Formula, Symmetry, observed, Functional, Result
orthorhombic CsMoO2(AsO4), Fddd, -, HSE06, computed minimum direct band gap 4.18 eV
orthorhombic silicon(IV) sulfide, -, -, HSE06, computed minimum direct band gap 4.11 eV
orthorhombic GeSi, Pmma, -, HSE06, computed minimum direct band gap 0.98 eV
orthorhombic TcOF5, Pna21, -, HSE06, computed minimum direct band gap 3.74 eV
tetragonal hafnium zirconate, I-4m2, -, PBEsol, computed minimum direct band gap 4.25 eV
orthorhombic ScHTeS, Cmc21, -, HSE06+D3, computed minimum direct band gap 1.48 eV; calculated density 3.63 g/cm3; energy above the convex hull of competing phases 171 meV/atom
rhombohedral CsLa(CN2)2, R-3m, -, HSE06, computed minimum direct band gap 4.16 eV
triclinic RbHSeO3, P-1, -, HSE06, computed minimum direct band gap 5.96 eV
cubic Cs2GeBr6, Fm-3m, -, HSE06, computed minimum direct band gap 1.80 eV
triclinic CaHgB4O8, P-1, -, HSE06, computed minimum direct band gap 5.40 eV; computed E_gap with SO coupling 5.27 eV; calculated density 4.04 g/cm3; energy above the convex hull of competing phases 42 meV/atom
cubic RbK3Br4, Pm-3m, -, HSE06, computed minimum direct band gap 5.60 eV
AcCl3, P63/m, -, HSE06, computed minimum direct band gap 6.37 eV
cubic K2IrH6, Fm-3m, -, r²SCAN, computed minimum direct band gap 0.75 eV
hexagonal Sr3CoN3, P63/m, -, HSE06, computed minimum direct band gap 1.14 eV
monoclinic Tl2CaHfS4, C2/c, -, HSE06, computed minimum direct band gap 2.19 eV
calcium ferrite-type NaScTiO4, -, -, HSE06, computed minimum direct band gap 4.25 eV
CsSn2Br5, I4/mcm, "band gap = 3.3 eV (powder, diffuse reflectance)", HSE06, computed minimum direct band gap 3.34 eV
orthorhombic HfZrN2I2, Pmm2, -, HSE06, computed minimum direct band gap 2.38 eV
rhombohedral BaGe(BO3)2, R-3, -, HSE06, computed minimum direct band gap 6.40 eV
rhombohedral cesium lead trifluoride, -, -, r2SCAN+rVV10, computed minimum direct band gap 4.11 eV
orthorhombic zinc tetracyanonickelate(II), Cccm, -, HSE06, computed minimum direct band gap 4.31 eV
cubic Ra2ZnF6, Fm-3m, -, HSE06, computed minimum direct band gap 7.29 eV; calculated density 7.14 g/cm3; energy above the convex hull of competing phases 63 meV/atom
cubic Rb2LiCrF6, Fm-3m, -, r2SCAN+U, computed minimum direct band gap 4.02 eV
AgHgSbI6, R3, -, HSE06, computed minimum direct band gap 2.30 eV
CsTl(NO3)2, Pmm2, -, HSE06, computed minimum direct band gap 4.95 eV
orthorhombic Tl4(BO3)Cl, Amm2, -, HSE06, computed minimum direct band gap 2.40 eV
trigonal Na2CdSe2, P3m1, -, HSE06, computed minimum direct band gap 1.47 eV
rhombohedral Pb2GaTaO6, R3, -, HSE06, computed minimum direct band gap 4.01 eV; computed E_gap with SO coupling 3.66 eV
orthorhombic Ba3NbSb3O, Pnma, -, HSE06, computed minimum direct band gap 1.26 eV
Sr4Se3S, R-3m, -, HSE06, computed minimum direct band gap 3.70 eV
Cs2TeSeS, Cc, -, HSE06, computed minimum direct band gap 1.83 eV
monoclinic Cd2IBr3, Pm, -, HSE06+D3, computed minimum direct band gap 3.39 eV; calculated density 5.52 g/cm3; energy above the convex hull of competing phases 7 meV/atom